Calculated properties

crystal, space group, case, method, remark, result, expt.
Ca-Ni-In compound Ca4Ni3In16, "P4/mmm, #123", -, "Meep, on r2SCAN", -, dense-line contrast of the mask 92.9 %; mask ΔBF between two pitches 17.1 nm, -
Ti-Zn-Al compound TiZnAl2, "P4/mmm, #123", (101) slab, r2SCAN+rVV10, -, work function φ 4.15 eV, -
MgNiTe2 (magnesium nickel telluride), "P-3m1, #164", "gap: own, wavelength: 248, period: 100, width: 30, height: 150", "r2SCAN, with independent particles", -, index of refraction of the film at 248 nm 2.76; extinction coefficient k of the film at 248 nm 2.16, -
CaNi2F6 (calcium nickel fluoride), "P-31m, #162", -, r2SCAN+U, the magnetic order is undecided, max. atomic moment 1.75 μB; magnetic polarization J 0.41 T; energy by which FM order is favored over the best competing order 0.0 meV per magnetic atom, -
ZnAlAsSe, "Pmn21, #31", -, r2SCAN+rVV10, -, bulk modulus K 71 GPa, -
Cu2S (copper sulfide), "P43212, #96", -, B3LYP, -, mean atomic volume 16.0 A^3/atom, volume 15.02 Å³/atom (diffraction)
Fe-Co-Ga compound Fe5CoGa2, "P-4m2, #115", -, "r2SCAN, from the optical spectrum", -, "ω_p,intra 6.09 eV", -
Sc7Ge2Te2, "Imm2, #44", -, r2SCAN+rVV10, -, G 44 GPa; modulus of elasticity in tension 111 GPa, -
Ag2CdSnSeS3, "Cm, #8", -, r²SCAN, -, "EPC constant λ at a p-type doping level of 0.1 holes/atom (r2SCAN) 0.33; ω_log (r2SCAN, 0.1 holes/atom) 8.6 meV; superconducting critical temperature T_c at a hole doping of 0.1 per atom (anisotropic theory, r2SCAN) 0.1 K; superconducting critical temperature T_c at a hole concentration of 0.1 per atom in r2SCAN 0.0 K", -
Sr3Ge2P4, "P21/c, #14", temperature: 300, PBEsol, -, κ_L along the c axis at 300 K from the phonon BTE with PBEsol 4.33 W/m-K, -
BaNiS2 (barium nickel sulfide), "P4/nmm, #129", -, r2SCAN+rVV10, -, magnetic moment 0.00 μB/atom, -
Nb2Ru6B (niobium ruthenium boride), "Fm-3m, #225", (331) slab, r²SCAN, -, work function φ 4.45 eV, -